{"formula": "orthorhombic cobalt monophosphide(100) slab", "case": "d_slab = 12.5 Å", "xc": "r2SCAN", "work function [eV]": 5.19}
{"formula": "NbS2", "case": "neutral Nb vacancy in a sheet, 36-atom cell", "xc": "PBEsol", "work function [eV]": 6.12}
{"formula": "Fe2CoNi(110) slab", "sg": "P4/mmm", "case": "d_slab = 8.1 Å", "xc": "r2SCAN", "remark": "doubtful: the cells may differ in a second way, such as a distortion that only some of them made, so their differences needn't come from the stated change", "work function [eV]": 4.85}
{"formula": "HfZrC2(110) slab", "sg": "P4/mmm", "case": "d_slab = 7.0 Å", "xc": "PW91", "work function [eV]": 3.61}
{"formula": "HfZr5Au2Ag(100) slab", "sg": "Fmm2", "case": "d_slab = 9.2 Å", "xc": "r2SCAN", "work function [eV]": 3.75}
{"formula": "Ni2SSe", "sg": "P4mm", "case": "freestanding sheet, 5-layer stack", "xc": "rev-vdW-DF2", "remark": "doubtful", "work function [eV]": 4.76}
{"formula": "WMoGe2Si2", "sg": "C2/m", "case": "(100) surface, 12.1 Å film", "xc": "BLYP", "work function [eV]": 4.05}
{"formula": "LuTiN2(110) slab", "sg": "P4/mmm", "case": "d_slab = 6.7 Å", "xc": "PBEsol", "work function [eV]": 2.29}
{"formula": "Sb3GaSe4Te2", "case": "bromine substitutional on selenium (site 1 of 4) in a sheet, 1 in every 8 substituted", "xc": "TPSS", "remark": "doubtful", "work function [eV]": 4.23}
{"formula": "InAlTe3(0001) slab", "sg": "R-3", "case": "d_slab = 13.0 Å", "xc": "PBE+D3(BJ)", "remark": "doubtful", "work function [eV]": 5.42}
{"formula": "Ti2SiGe(010) slab", "sg": "P-6m2", "case": "d_slab = 5.2 Å", "xc": "PBE", "work function [eV]": 3.52}
{"formula": "LiAg", "case": "(110) film, about 11 Å thick", "xc": "PBEsol", "work function [eV]": 3.60}
{"formula": "α-zirconium(0001) slab", "sg": "P63/mmc", "case": "d_slab = 15.4 Å", "xc": "optB88-vdW", "work function [eV]": 3.79, "lab value": "Zr (P63/mmc): work function = 4.2 eV"}
{"formula": "TiNbC2", "sg": "P4/mmm", "case": "(110) surface, 8.8 Å film", "xc": "PBE", "work function [eV]": 3.91}
{"formula": "MnCoSi", "sg": "Pnma", "case": "(001) surface, 10.2 Å film", "xc": "PBEsol", "work function [eV]": 4.32}
{"formula": "A7 elemental antimony(11-20) slab", "case": "d_slab = 8.8 Å", "xc": "PBE", "work function [eV]": 4.32, "lab value": "Sb (R-3m): work function = 4.55 eV (polycrystal, preferred literature value)"}
{"formula": "CoNi3Si4", "sg": "P21/m", "case": "(001) surface, 7.7 Å film", "xc": "vdW-DF-cx", "work function [eV]": 5.22}
{"formula": "TiGeSi", "sg": "C2/c", "case": "(001) surface, 6.5 Å film", "xc": "LDA", "work function [eV]": 4.20}
{"formula": "Co3Si", "sg": "P63/mmc", "case": "(0001) surface, 7.9 Å film", "xc": "PBEsol", "work function [eV]": 5.01}
{"formula": "HfTiTaN3(11-20) slab", "sg": "P3m1", "case": "d_slab = 9.2 Å", "xc": "PBE", "work function [eV]": 2.97}
{"formula": "AuAg", "case": "(11-20)-oriented slab, approximately 9 Å thick, {110} in cubic notation, with cadmium replacing the outermost silver", "xc": "PBE", "work function [eV]": 4.22}
{"formula": "AuIn(110) slab", "sg": "P4/mmm", "case": "d_slab = 13.4 Å", "xc": "r2SCAN", "work function [eV]": 4.33}
{"formula": "MgScPtSi(10-10) slab", "sg": "P63mc", "case": "d_slab = 7.5 Å", "xc": "PW91", "work function [eV]": 3.30}
{"formula": "NiTi", "case": "(010)-oriented slab, thickness t ≈ 10 Å", "xc": "LDA", "work function [eV]": 4.53}
{"formula": "TaW", "sg": "Cmmm", "case": "(010) surface, 18.5 Å film", "xc": "PBEsol", "work function [eV]": 4.87}
{"formula": "MoSi2-type Hf2Cu(001) slab", "case": "d_slab = 11.0 Å", "xc": "r2SCAN", "work function [eV]": 3.90}
{"formula": "hexagonal close-packed technetium(10-10) slab", "case": "d_slab = 7.1 Å", "xc": "r2SCAN", "work function [eV]": 4.48, "lab value": "Tc (P63/mmc): work function = 4.88 eV (polycrystal)"}
{"formula": "niobium(IV) selenide", "sg": "P63/mmc", "case": "freestanding sheet, 2-layer stack", "xc": "PBE+D3(BJ)", "work function [eV]": 5.54, "lab value": "NbSe2 (P63/mmc): work function = 5.9 eV"}
{"formula": "HfTiN(100) slab", "sg": "Cmmm", "case": "d_slab = 10.4 Å", "xc": "PBEsol", "work function [eV]": 3.64}
{"formula": "Nb2TaCN2(110) slab", "sg": "I4mm", "case": "d_slab = 4.4 Å", "xc": "PBEsol", "work function [eV]": 3.43}
{"formula": "MoReS2Se2", "sg": "Cm", "case": "sheet, 1 layer", "xc": "PBE+rVV10L", "remark": "doubtful", "work function [eV]": 4.12}
{"formula": "dhcp aluminium(0001) slab", "sg": "P63/mmc", "case": "d_slab = 7.1 Å", "xc": "PBEsol+D3(BJ)", "remark": "doubtful", "work function [eV]": 3.80, "lab value": "Al (phase not stated): work function = 4.3 eV (typical value, very clean surface)"}